When In3AsS2 [Immm] is calculated with PBEsol, the density of states within about 0.4 eV of the Fermi energy is 0.261 states/eV per atom.
We ran r2SCAN+rVV10 on a C atom occupying a N lattice site (next to 3 Mg, 1 Ti and 2 Zr) in Mg$_{2}$ZrTiN$_{4}$ [P2/m] (1 in 16) and found that its energy of substitution is 4.17 eV.
When a neutral Co-site vacancy in Hf$_{2}$CoCu$_{3}$Al$_{2}$ [P3m1] (32-atom cell, from the pure elements) is calculated with PBEsol, the formation energy E$_{f}$ is 1.87 eV.
We ran r2SCAN+rVV10 on Heusler ScNi$_{2}$Ga and found that its atomic volume is 13.3 Å^3/atom. Measurements on it find a volume of 13.67 Å³/atom (diffraction).
When KNaZnSe2 [C2/c] is calculated with PET-OMat-S (machine-learned potential), the atomic volume is 29.0 Å^3/atom.
We ran PBEsol on InAlPSb [P2221] and found that its G$_{VRH}$ is 29.42 GPa, its Young's modulus (Voigt–Reuss–Hill average) is 75.79 GPa, its Poisson's ratio ν$_{H}$ in the Hill approximation is 0.288 and its calculated Vickers hardness (empirical relation) is 4.442 GPa.
We ran r²SCAN on the LaRh$_{2}$P$_{2}$(100) surface [P4/nmm] (10.4 Å film) and found that its calculated electronic band gap is 0.00 eV.
When a Co atom occupying a Cu lattice site in 3R beta-CuCNS (25% Co) is calculated with r²SCAN, the net spin magnetization integrated over the cell is 2 Bohr magnetons and the maximum local spin moment is 1.779 Bohr magnetons.